Simulation summary

HSE run on demicheleite-(I) (BiSI) (space group Pnma) finished: computed least direct gap = 2.59 eV [observed: smallest direct gap 1.63 eV (room-temperature photoluminescence peak)]
r2SCAN+rVV10 run on Sb3AsO6 (space group R-3m), (01-15) surface finished: surface energy = 0.3 J/m²